Computed values

HSE06 run on tetragonal Heusler SnRh2Fe finished: net magnetic moment μ = 1.06 μB per atom; vs experiment: saturation moment per atom 0.925 μB
optB88-vdW run on (1 1 0) Pt2YCa surface [Fm-3m], 12.1 Å slab (remark: doubtful) finished: WF = 2.73 eV
MS-B86bl run on Al3IrSc4 [Pmmm], Sc_Ir^{×}, 32 atoms per supercell finished: electronic DOS in a window of about ±0.4 eV centered on the Fermi energy = 0.566 states/eV per atom
PBEsol run on SrCa2Zn3 [P4/mmm], (110) surface, 7.8 Å film finished: γ_surf = 0.72 J m-2
MS0 run on Ta5Al3 [Fmmm], Sc substituting for Ta (14-fold site), 1 in 20 (remark: doubtful: it includes the strain energy of another functional's geometry) finished: ΔE_sub = 0.44 eV
HSE06 run on IrCo [Pnma] finished: electronic DOS in a window of about ±0.2 eV centered on the Fermi energy = 0.429 states/eV per atom, spin polarisation in the vicinity of the Fermi level = -30.71 %, max. atomic spin moment m_s = 2.252 μB
PBEsol run on YScAgCu [F-43m], (110) surface, 7.2 Å film finished: γ_surf = 1.24 J m-2
HSE06 run on Sb4STe5, sheet finished: E_vac − E_VBM = 5.16 eV
MACE-MPA-0 (machine-learned potential) run on Ge2TeS3 [C2] finished: isotropic aggregate V_S = 1.860 km/s, Θ_D (elastic) = 202.3 K
MACE-MPA-0 (machine-learned potential) run on (0 1 0) Zn2HgTe3 surface [Cc], 19.8 Å slab finished: γ_surf = 0.13 J m-2
r2SCAN run on MoWS3Se, V_S^{×} (site 3 of 3) in a sheet, 36-atom simulation cell, with respect to the elemental phases finished: formation energy = 3.27 eV
r2SCAN run on (1 0 0) BiMg8 surface [I4/mmm], 14.6 Å slab finished: electronic DOS in a window of about ±0.2 eV centered on the Fermi energy = 0.386 states/eV per atom